DFT results

Task: estimate the hybrid DFT (HSE06) result for rhombohedral Ba-La-Ru compound BaLa2Ru (space group R3m).
Answer: density of states within about 0.2 eV of the Fermi level 0.614 states/eV per atom

Q: What does mBEEF give for tetragonal NaCu2VSe4 (sodium copper vanadium selenide) (space group P-42m) (on the lattice of AgCu2VSe4)?
A: The calculated smallest direct gap is 1.292 eV.

In the lab, F2OTh (phase not stated) shows a formation enthalpy of -401 kcal/mol, or -4.35 eV/atom (298 K).
Task: estimate the SevenNet-0+D3(BJ) (machine-learned potential) result for orthorhombic F2OTh (space group Pmmn).
Answer: energy of formation -3.95 eV/atom

In the lab, unstrained BeSiN2 (Pna21) shows a volume of 8.36 Å³/atom (diffraction).
Task: estimate the PET-MAD-S 1.6 (machine-learned potential) result for chalcopyrite BeSiN2 (space group I-42d) (+2% biaxial strain in the (110) plane).
Answer: volume 8.6 Å³/atom

Task: estimate the evGW0@PBEsol result for rhombohedral NaSc2NbO6 (sodium scandium niobium oxide) (space group R3).
Answer: calculated band gap 6.07 eV

Q: What does hybrid DFT (HSE06) give for cubic Ba3MgO (barium magnesium oxide) (space group Pm-3m) (-2% biaxial strain in the (001) plane)?
A: The lowest optical phonon at the zone centre (negative if imaginary) is -96.33 cm⁻¹.

Task: estimate the DFT (r2SCAN) result for monoclinic F6InSb (space group C2/m).
Answer: lowest optical phonon at the zone centre (negative if imaginary) -29.58 cm⁻¹, mean electronic relative permittivity 2.593 and long-wavelength refractive index (mean over directions) 1.610

Task: estimate the DFT (r2SCAN) result for rhombohedral Cu3Te2 (copper telluride) (space group R32) (on the lattice of Pd3Te2).
Answer: density of states within about 0.2 eV of the Fermi level 0.779 states/eV per atom, Drude plasma energy (mean over directions) 2.975 eV, Drude plasma energy (in the basal plane) 2.657 eV, Drude plasma energy (along c) 3.527 eV, resistivity times mean free path, ρλ (mean over directions) 16.50 10⁻¹⁶ Ω m² and resistivity times mean free path, ρλ (in the basal plane) 19.51 10⁻¹⁶ Ω m²